Calculations on goethite (HFeO2) in Pnma (+1% biaxial strain in the (010) plane) with PBE yield a longest distance from H to its first shell of neighbours of 0.988 Å and a strain normal to the (010) plane of -0.509 %.
With LAK, we obtain for w-BN in P63mc a formation energy of -1.26 eV per atom. Experiment gives BN (P63mc) a formation enthalpy of -263.2 kJ/mol (powder, 298.15 K, fluorine bomb calorimetry).
Calculations on cubic CsSnI3 in Pm-3m with r2SCAN yield a volume of 48.7 Å³ per atom. Experiment gives CsSnI3 (Pnma) a volume of 43.59 Å³/atom (300 K, diffraction).
Calculations on TiP in Fm-3m (NaCl-type starting structure) with MACE-MPA-0 (machine-learned potential) yield an energy relative to the P63/mmc structure of -14.90 meV/atom.
With PET-MAD-S 1.6 (machine-learned potential), we obtain for TaNbC2 in Cm a formation energy of -0.72 eV per atom.
With PBEsol, we obtain for SnPtCdLi in F-43m a volume of 17.2 Å³ per atom.
Calculations on Co9Rh2Ir in P-62m (under biaxial strain of +2.25% in the (0001) plane, other dimensions fixed) with MACE-MPA-0 (machine-learned potential) yield an energy relative to the unstrained cell of 19.38 meV/atom and a mean in-plane stress, positive in tension of 10.79 GPa.
Calculations on chalcopyrite CdGeAs2 ((001) plane strained biaxially by +0.75%) with SCAN yield a volume of 25.3 Å³ per atom.